Computed values

[rev-vdW-DF2] ZrSe3 (space group P2_1/m), (001) biaxial strain, ε = +1%: volume = 24.2 Å³ per atom; vs experiment: unstrained ZrSe3 (P21/m): volume = 23.74 Å³/atom (diffraction)
[PET-MAD-S 1.6 (machine-learned potential)] ordered In4PbAs0.5P1.5 (space group Pm): volume = 25.2 Å³ per atom
[GGA-PBEsol] Mo2Ge3 (space group C2/m): volume = 15.1 Å³ per atom
[MS2] MgAu2CoC (space group P4/mmm): volume = 14.3 Å³ per atom